Simulation summary

tolbachite (copper(II) chloride) / r2SCAN+D3 / formation enthalpy -0.8 eV atom⁻¹; vs measured: formation enthalpy = -224 kJ/mol (298 K)
cubic europium titanate / PBE0 / formation enthalpy -3.3 eV atom⁻¹
rhombohedral bismuth triiodide (R-3) / B3LYP (remark: it relaxed far from the starting structure) / formation enthalpy -0.5 eV atom⁻¹; vs measured: formation enthalpy = -151 kJ/mol, or -0.391 eV/atom (298 K)
chalcopyrite CuGaSe2 (I-42d) / PBE / formation enthalpy -0.5 eV atom⁻¹; vs measured: formation enthalpy = -316.6 kJ/mol
CrB-type niobium monoboride / r2SCANh / formation enthalpy -0.9 eV atom⁻¹
BIBO (bismuth triborate) / MS2 / formation enthalpy -2.2 eV atom⁻¹
Nb2AlC MAX phase (P63/mmc) / PBE+D3 / formation enthalpy -0.5 eV atom⁻¹
Cs4Ge(P2Se6)2 (Pca21) / PBEsol (remark: it relaxed far from the starting structure) / formation enthalpy -0.6 eV atom⁻¹
antifluorite Li2S (Fm-3m) / vdW-DF3-opt2 / formation enthalpy -1.4 eV atom⁻¹; vs measured: formation enthalpy = -441.4 kJ/mol (298.15 K)
CrF3 (R-3c) / PET-OMATPES (a learned potential that was trained on r2SCAN), at its own relaxed structure and not DFT's / formation enthalpy -3.1 eV atom⁻¹; vs measured: formation enthalpy = -1147 kJ/mol, or -2.971 eV/atom (298.15 K, critical assessment of measured equilibria)
portlandite (calcium hydroxide) / optB88-vdW / formation enthalpy -2.0 eV atom⁻¹; vs measured: formation enthalpy = -986.09 kJ/mol, or -2.044 eV/atom (portlandite, 298 K)
HoMnO3 (P63cm) / rVV10 / formation enthalpy -2.9 eV atom⁻¹
Na2CdSnS4 (C2) / r2SCANh / formation enthalpy -1.0 eV atom⁻¹
YCrO4 (I41/amd) / r2SCAN+rVV10 / formation enthalpy -2.9 eV atom⁻¹
hexagonal rhenium diboride (P63/mmc) / rVV10 / formation enthalpy -0.4 eV atom⁻¹
Ti3O5(OH)2 (hydrogen trititanate) (C2/m) / MS2 / formation enthalpy -2.6 eV atom⁻¹
LiH (Fm-3m) / revPBE+D3 / formation enthalpy -0.5 eV atom⁻¹; vs measured: formation enthalpy = -90.5 kJ/mol (rock-salt, 298 K)
CsCl-type TmCd (Pm-3m) / vdW-DF-cx / formation enthalpy -0.3 eV atom⁻¹
NaYbP2S6 (P-1) / PBE / formation enthalpy -0.8 eV atom⁻¹
zircon-type holmium orthovanadate / LDA / formation enthalpy -3.4 eV atom⁻¹
Li2BeF4 (FLiBe) (R-3) / RPBE / formation enthalpy -3.0 eV atom⁻¹; vs measured: formation enthalpy = -2272.7 kJ/mol, or -3.365 eV/atom (hexagonal, 298 K)
Na2Be4(B2O5)(BO3)2 (P1) / r2SCAN / formation enthalpy -2.7 eV atom⁻¹
schafarzikite (FeSb2O4) / rVV10 / formation enthalpy -1.3 eV atom⁻¹
D022 tantalum trialuminide / r2SCAN+D4 / formation enthalpy -0.4 eV atom⁻¹; vs measured: formation enthalpy = -26.1 kcal/mol (298 K)
PbFeO(BO3) (Pnma) / PBE+U / formation enthalpy -2.0 eV atom⁻¹
VAu2 (Cmcm) / LAK / formation enthalpy -0.1 eV atom⁻¹
half-Heusler titanium cobalt antimonide / OFR2 / formation enthalpy -0.7 eV atom⁻¹
nitinol austenite, r2SCAN-optimized structure / RPA (remark: from hcp Ti) / formation enthalpy -0.3 eV atom⁻¹; vs measured: formation enthalpy = -15.9 kcal/mol (CsCl type, 298 K)
HoIr (Pm-3m) / HSE06 / formation enthalpy -1.0 eV atom⁻¹; vs measured: formation enthalpy = -161 kJ/mol (298 K, high temperature calorimetry)
orthorhombic barium bromide / vdW-DF2 / formation enthalpy -2.4 eV atom⁻¹; vs measured: formation enthalpy = -755 kJ/mol (298 K)
δ-molybdenum mononitride (P63mc) / OFR2 / formation enthalpy -0.6 eV atom⁻¹; vs measured: MoN (phase not stated): formation enthalpy = -17 kcal/mol
B2 PdIn / r2SCAN / formation enthalpy -0.6 eV atom⁻¹; vs measured: formation enthalpy = -122.8 kJ/mol (powder, 320 K, liquid-tin solution calorimetry)